Calculated properties

With DFT (PBE), we obtain for NbTiN₂ (P6̄m2) a heat of formation of -1.38 eV/atom.
With DFT (PBE), we obtain for AlIn₂N₃ (P3̄m1) (uniaxial [112̄0] strain of -1.2%) a conduction-band effective mass of 0.14 m_e.
Calculations on Ba2CaWO6 (Fm-3m) (+1.6% biaxial strain in the (001) plane) with GLLB-SC yield a calculated smallest direct gap of 5.131 eV. Experimentally, unstrained Ba2CaWO6 (I4/m) has an optical gap of 3.6 eV (at room temperature, from the onset of optical absorption).
With DFT (PBEsol), we obtain for Mo₃W (Cmmm) (-4.5% strain along [010], no Poisson relaxation) (remark: doubtful) an elastic strain energy of 47.95 meV/atom.
Calculations on a nanosheet of NiO₂ (in-plane strain: +3%, biaxial) with SCAN (remark: without LO-TO splitting) yield a highest optical phonon frequency at Γ of 667 cm-1.
Calculations on SnTiCs₄Cl₁₂ (P4/mmm) with PET-MAD-S 1.6 (machine-learned potential) yield a volume of 31.2 Å³ per atom.
With PBE+D4, we obtain for CdZnSeTe (Pmm2) (uniaxial [010] strain of +2%) a conduction-band effective mass of 0.06 m_e.
Calculations on hcp Hf (uniaxial [112̄0] strain of +2%) with DFT (PBE) yield a calculated band gap of 0.00 eV. Measurements on unstrained Hf (P63/mmc) find a band gap of 0 eV (a metal, no gap).